Calculated properties

In3Ga (Pm-3m); PBEsol (remark: without LO-TO splitting); highest Γ-point phonon frequency 123 cm^-1
YAl3N4 (I-42m); r2SCAN; lowest Γ-point phonon frequency excluding acoustic modes (imaginary reported as negative) 238.0 cm^-1; ε_∞ (isotropic average) 5.115; mean long-wavelength refractive index 2.262; optical anisotropy Δn (n_e − n_o) 0.014
tetragonal ZrMoN (P4/nmm, No. 129); PET-MAD-S 1.6 (machine-learned potential); modulus of rigidity (Hill average) 132.9 GPa; Young's modulus (Voigt–Reuss–Hill average) 335.0 GPa; elastic constant C11 396.4 GPa; elastic constant C12 163.0 GPa; elastic constant C13 145.2 GPa; elastic constant C33 396.0 GPa
tetragonal HfAsP (P4/nmm, No. 129); r2SCAN; volume 17.5 Å^3/atom
ScAgS2 (R-3m); r2SCAN; directionally averaged hole effective mass (harmonic mean) 0.474 m₀
cubic Ni4Al3Ge (Im-3m, No. 229); r²SCAN+rVV10; heat of formation -0.53 eV/atom
Ba2BiTaO6 (C2/m), +1% biaxial strain in the (100) plane; GLLB-SC; calculated direct band gap 4.364 eV [experiment: Ba2BiTaO6 (R-3): band gap = 3.2 eV (film, 40 nm, optical absorption)]
monoclinic Sr6In2GaSi3 (C2, No. 5); SG4; volume 30.3 Å^3/atom
monoclinic GaIn3As4 (P2/m, No. 10), pressurized to 3 GPa; HSE06; volume 21.4 Å^3/atom
rhombohedral Au2GeSb (R3m, No. 160); MACE-MPA-0 (machine-learned potential); heat of formation 0.02 eV/atom
tetragonal GeSi4C4Sn (I-4, No. 82), uniaxial strain ε = -0.75% along [001]; r2SCAN (remark: without LO-TO splitting); highest Γ-point phonon frequency 765 cm^-1
BeZn3S2TeSe (Amm2); PET-OMat-S+D3(BJ) (machine-learned potential); volume 20.7 Å^3/atom